DFT results

tetragonal WCrO6 in P4/n, two-dimensional structure, 1-layer slab; rev-vdW-DF2; ionization energy 8.72 eV
trigonal MoSSe in P-3m1, two-dimensional structure, thickness of 2 layers; DFT-PBEsol; electron affinity 4.56 eV
trigonal ordered In0.75Al0.25P(11-20) slab in P3m1, 6.1 Å thick layer; RPBE; calculated smallest direct gap 1.305 eV; vs observed: In0.75Al0.25P (alloy, P63mc): band gap 2.05 eV (nanostructure, 300 K, cathodoluminescence)
3C-SiC(110) slab, 7.7 Å slab, dangling bonds saturated with H; DFT-PBEsol; calculated smallest direct gap 2.066 eV; vs observed: bulk SiC (cubic, F-43m): smallest direct gap 6.0 eV (300 K)
cubic Mn3W in Fm-3m; SevenNet-0 (machine-learned potential); shear modulus (Hill average) 32.80 GPa; Young's modulus (Hill average) 93.93 GPa; highest zone-centre vibration of the computed cell 220.8 cm⁻¹; energy of mixing from W and Mn in the Im-3m structure -73.86 meV/atom; Poisson's ratio (Hill average) 0.432; longitudinal speed of sound in a polycrystal 4.849 km/s
Pt2CdZn, (110) film, about 8 Å thick; DFT (LDA); work function 4.90 eV
Ba2TiNbO6 in Cmmm; DFT-PBEsol; density of states within about 0.4 eV of the Fermi level 0.213 states/eV per atom
Zn2SnGeO6 in R3; DFT-PBE; density 6.276 g/cm³; mean distance to the nearest neighbour 1.972 Å; lattice constant a 5.215 Å; lattice constant c 14.09 Å; mean distance from Ge to its 6 nearest neighbours 1.948 Å; mean distance from Sn to its 6 nearest neighbours 2.086 Å
CaAlSi, (11-20)-cut slab, thickness ≈ 10 Å, indices referred to the ordered cell; DFT-PBEsol; work function 4.16 eV
trigonal TaWSi2C4 in P3m1, substitutional N on the C site (next to 3 Si and 1 Ta), 1 out of 16; DFT-r2SCAN; density of states within about 0.4 eV of the Fermi level 0.345 states/eV per atom
monoclinic In3Ga3Se4Te2 in Cm; HSE06@PBE; calculated smallest direct gap 0.966 eV
rhombohedral AgAl(11-20) slab in R-3m, 8.7 Å thick layer; DFT-PBEsol; calculated band gap 0.00 eV
rhombohedral Ca2N(11-20) slab in R-3m, 5.3 Å thick layer; DFT (LDA) (remark: doubtful: it includes the strain energy of another functional's geometry); surface energy 0.98 J/m²
AlB2-type MgB2 in P6/mmm, neutral B vacancy, 24-atom cell, B-rich; r2SCAN+rVV10 (remark: doubtful: it includes the strain energy of another functional's geometry); formation energy 2.01 eV
tetragonal Co2ZrSi2 in I4/mmm; vdW-DF2; density of states within about 0.2 eV of the Fermi level 0.496 states/eV per atom
hexagonal AgZn3(11-20) slab in P-6m2, 7.2 Å thick layer; DFT-PBE; mean distance to the nearest neighbour 2.639 Å; distance between the film's outermost nuclei 5.829 Å; shortest distance between two atoms 2.558 Å
orthorhombic ordered Zr0.5Ti0.5AlSb in F222, substitutional As on the Sb site, 12.5% As substitution; DFT-r2SCAN; lattice constant a 5.394 Å; lattice constant b 9.195 Å; lattice constant c 9.398 Å; mean distance from the doped site to its 14 nearest neighbours 3.118 Å; change in volume per atom -1.744 %
Mg6AlSn in P-6m2; DFT-PBE; volume 21.9 Å³ per atom
orthorhombic ordered Hf0.25Ti0.75O2 in Cmmm, neutral Ti-site vacancy (site 1 of 2), simulation box of 24 atoms; DFT-PBE; net spin moment of the cell 3.974 μB; largest spin moment on one atom 0.438 μB
ZB InP(110) slab, 10.5 Å thick layer; HSEsol; electron affinity 3.92 eV; vs observed: electron affinity 4.4 eV ((110) face, derived from the photoelectric threshold)
Si3H, sheet, with Br for the outermost H; DFT-PBEsol; calculated band gap 0.76 eV
hexagonal Ni2Al5 in P63/mmc, substitutional Co on the Ni site (9-fold site), 1 out of 8; DFT-PBEsol; substitution energy -0.15 eV
Nb2S3Se in P-6m2, neutral S vacancy (site 1 of 3), 36-atom cell; PBE+D3(BJ) (remark: doubtful); density of states within about 0.4 eV of the Fermi level 0.643 states/eV per atom
trigonal K2PdC2 in P-3m1, neutral C-site vacancy, simulation box of 30 atoms; DFT-HSE06; calculated gap between filled and empty levels 1.399 eV; net spin moment of the cell 2 μB; largest spin moment on one atom 0.492 μB
WMoO6 in P4/n, H substituting for O (next to 1 Mo), 1 in 24; DFT-PBE (remark: doubtful: the cells may differ in a second way, such as a distortion that only some of them made, so their differences needn't come from the stated change); lattice constant a 5.342 Å; lattice constant c 8.019 Å; change in volume per atom 0.721 %
In2AlP2Sb in Imm2, (100) surface, 10.5 Å film; DFT-PBEsol; ionization energy 4.93 eV
rock-salt ZrN in Fm-3m, neutral Zr-site vacancy, 32-atom host supercell, Zr-rich regime; AM05 (remark: doubtful: it includes the strain energy of another functional's geometry); formation energy 3.88 eV
tetragonal ordered PbHf0.25Zr0.75O3 in I4mm; DFT-PBE; hole mass (harmonic mean over directions) 0.542 m_e
CuZn in P4/mmm; DFT-PBEsol; lattice constant a 2.716 Å; lattice constant c 3.351 Å; density 8.663 g/cm³; mean distance to the nearest neighbour 2.548 Å; mean distance from Cu to its 12 nearest neighbours 2.604 Å; vs observed: CuZn (zhanghengite, Pm-3m): density 8.32 g/cm³ (calculated from X-ray cell)
tetragonal CdIn2Se4 in P-42m, neutral In antisite on the Cd site, simulation box of 28 atoms; DFT-PBEsol; calculated widest gap near the Fermi level 0.764 eV; calculated gap between filled and empty levels 0.000 eV; vs observed: undoped CdIn2Se4 (P-42m): band gap 1.55 eV (photocurrent spectral response in a photoelectrochemical cell)
tetragonal Co2AgCu(110) slab in P4mm, 3.8 Å thick layer; DFT-PBE; calculated band gap 0.00 eV
Cd4ZnSe5 in Cm; PW91; calculated band gap 0.62 eV